{"compound": "TiNbC2", "space_group": "P4/mmm, #123", "method": "r2SCAN", "K0 [GPa]": 290}
{"compound": "B2 LiMg", "method": "r2SCAN+D3(BJ)", "K0 [GPa]": 28}
{"compound": "zinc-blende GaAs", "space_group": "F-43m, #216", "lab value": "bulk modulus = 75 GPa (cubic)", "method": "PBE", "K0 [GPa]": 61}
{"compound": "Cu6ZnGe", "space_group": "P-6m2, #187", "method": "PET-OMAD-S (machine-learned potential)", "K0 [GPa]": 134}
{"compound": "L12 Ni3Mn", "space_group": "Pm-3m", "method": "MACE-MPA-0 (machine-learned potential)", "K0 [GPa]": 191}
{"compound": "WCrGa8", "space_group": "C2/m, #12", "method": "PET-OMat-S (machine-learned potential)", "K0 [GPa]": 104}
{"compound": "B6Sb", "space_group": "R-3m, #166", "method": "PET-MAD-S 1.6+D3(BJ) (machine-learned potential)", "K0 [GPa]": 179}
{"compound": "cubic perovskite BaZrO3", "method": "PBE", "K0 [GPa]": 149}
{"compound": "ScTaO4", "space_group": "Cmmm", "method": "MACE-MPA-0+D3(BJ) (machine-learned potential)", "K0 [GPa]": 198}
{"compound": "Hg3SSeTe", "space_group": "P3m1, #156", "method": "PBEsol", "K0 [GPa]": 49}
{"compound": "Cu3Au5", "space_group": "I4/mmm, #139", "method": "EAM (force field)", "K0 [GPa]": 213}
{"compound": "ordered Si0.5Ge0.5", "space_group": "Imm2, #44", "method": "GFN1-xTB (tight binding)", "K0 [GPa]": 71}
{"compound": "cubic CaTiO3", "space_group": "Pm-3m, #221", "lab value": "CaTiO3 (Pnma): bulk modulus = 180.6 GPa (X-ray diffraction in a diamond-anvil cell)", "method": "LDA", "K0 [GPa]": 205}
{"compound": "In5P2AsN2", "space_group": "Cm, #8", "method": "PET-OMAD-S (machine-learned potential)", "K0 [GPa]": 80}
{"compound": "SrV2O6", "space_group": "Fm-3m, #225", "method": "PET-MAD-S 1.6+D3(BJ) (machine-learned potential)", "K0 [GPa]": 209}
{"compound": "ordered Mg0.5Zn0.5SnO3", "space_group": "R3, #146", "method": "SevenNet-l3i5 (machine-learned potential)", "K0 [GPa]": 141}
{"compound": "HgZn3S2Se2", "space_group": "Cm", "method": "MACE-MPA-0 (machine-learned potential)", "K0 [GPa]": 56}
{"compound": "ordered HgS0.6Se0.4", "space_group": "I-4m2, #119", "method": "r2SCAN", "K0 [GPa]": 55}
{"compound": "PdFe", "space_group": "P-6m2, #187", "method": "SevenNet-0 (machine-learned potential)", "K0 [GPa]": 125}
{"compound": "RbO3Cl", "space_group": "R3m, #160", "method": "PBEsol", "K0 [GPa]": 14}
{"compound": "Li2VNbO6", "space_group": "R-3, #148", "system": "using the Li2TaNbO6 cell parameters", "method": "r2SCAN", "K0 [GPa]": 109}
{"compound": "ZrSc3N4", "space_group": "Pm-3m, #221", "method": "PET-OMAD-S (machine-learned potential)", "K0 [GPa]": 207}
{"compound": "IrCoNiSi6", "space_group": "Imm2, #44", "method": "SevenNet-l3i5 (machine-learned potential)", "K0 [GPa]": 154}
{"compound": "SnPtS2Se2", "space_group": "P2/m", "method": "rev-vdW-DF2", "K0 [GPa]": 40}